DFT results

| Crystal | Symmetry | Method | Result | lab value |
|---|---|---|---|---|
| Ba2CrRuO6 | Fm-3m | r2SCAN+U | atomic volume 12.6 Å^3/atom | - |
| Nb2WBC | Cmcm | r2SCAN meta-GGA | magnetic moment 0.00 Bohr magnetons per atom | - |
| Hf3Os2Ir | P-3m1 | r2SCAN meta-GGA | atomic volume 17.2 Å^3/atom | - |
| BaSrScOsO6 | F-43m | r2SCAN meta-GGA | atomic volume 13.2 Å^3/atom | - |
| WIr3 | Pm-3m | DFT (PBE) | shear modulus G 211.1 GPa; E 527 GPa | - |
| MnH2 | Fm-3m | r2SCAN meta-GGA | atomic volume 6.2 Å^3/atom | - |
| CsTl4Br5 | P4/mmm | r2SCAN+rVV10 | magnetic moment 0.00 Bohr magnetons per atom | - |
| antifluorite Li2Se | - | HSE06 hybrid DFT | atomic volume 17.8 Å^3/atom | volume 18.05 Å³/atom (diffraction) |
| Gd2Au2Sn | P4/mbm | r2SCAN meta-GGA | ρ_calc 11.44 g/cm3; ΔE vs. competing phases 36 meV per atom; cohesive energy of the solid 4.49 eV atom⁻¹; DOS(E_F) 0.44 per eV per atom | - |
| MnPd2F6 | P2 | r2SCAN+U | ΔE_f -1.92 eV atom⁻¹ | - |
| Ca2MnSbO6 | P21/c | DFT (PBE) | maximum magnetic moment on an individual atom 3.09 μB; μ_0M 0.00 T; abs(P(E_F)) 0.0 %; energy change from FM to the most stable non-FM ordering -14 meV per magnetic atom | - |
| EuYbPCl | R3m | r2SCAN meta-GGA | B_0 38 GPa | - |
| Ca4MnO5 | Pmmn | r2SCAN+U | atomic volume 13.2 Å^3/atom | - |
| Ba2SbBr | Fm-3m | HSE06 hybrid DFT | calculated VBM–CBM gap 1.66 eV | - |
| ZnBeS2 | R3m | HSE06 hybrid DFT | calculated E_g^dir 4.49 eV | - |
| dolomite-type MnSn(BO3)2 | - | r2SCAN+U | maximum magnetic moment on an individual atom 4.33 μB; μ_0M 0.00 T; energy change from FM to the most stable non-FM ordering -1.1 meV per magnetic atom | saturation moment per atom 0.502 μB (powder, in a saturating field, 1.8 K, saturation magnetization in fields up to 14 T) |
| MnMoI6 | P312 | r2SCAN+U+rVV10 | maximum magnetic moment on an individual atom 4.48 μB; μ_0M 0.29 T; abs(P(E_F)) 100 %; energy change from FM to the most stable non-FM ordering 38 meV per magnetic atom | - |
| NiCl2 | Fd-3m | DFT (PBE) | calculated VBM–CBM gap 1.14 eV | NiCl2 (R-3m): band gap 4.7 eV |
| BaAu2Se2 | C2/m | r2SCAN+rVV10 | atomic volume 27.3 Å^3/atom | - |
| IrTeO6 | R-3 | r2SCAN meta-GGA | maximum magnetic moment on an individual atom 0.92 μB; μ_0M 0.00 T; abs(P(E_F)) 0.0 %; energy change from FM to the most stable non-FM ordering -73.8 meV per magnetic atom | - |
| RhSn4 | I41/acd | r2SCAN meta-GGA | ρ_calc 8.26 g/cm3; ΔE vs. competing phases 39 meV per atom; cohesive energy of the solid 3.90 eV atom⁻¹; DOS(E_F) 0.35 per eV per atom | - |
| RbKGe2Cl6 | P21 | r2SCAN+rVV10 | ρ_calc 2.88 g/cm3; ΔE vs. competing phases 7 meV per atom; cohesive energy of the solid 3.32 eV atom⁻¹ | - |
| KIrO3 | Cmcm | DFT (PBE) | atomic volume 13.4 Å^3/atom | - |
| BiMnTe2I | R3m | HSE06 hybrid DFT | HSE06 band gap reduction on ferromagnetic spin alignment 0.10 eV; E_g (HSE06, FM) 1.63 eV | - |